F1 Lu3 O4 [#12]
functional: r2SCAN meta-GGA
mass per unit volume: 9.91 g cm⁻³
cohesion energy: 7.06 eV/atom

Be3GeP2Te2 [P-4m2]
functional: r²SCAN+rVV10
magnetic moment: 0.00 μ_B/atom

Re1 Ti5 Zr3(010) surface [#1]
functional: r2SCAN meta-GGA
surface energy: 1.80 J m⁻²

anatase TiO2
functional: r²SCANh
remark: without LO-TO splitting
ω_max(Γ): 642 cm-1
experimental value: highest zone-centre phonon 639 cm⁻¹ (anatase, powder, Raman)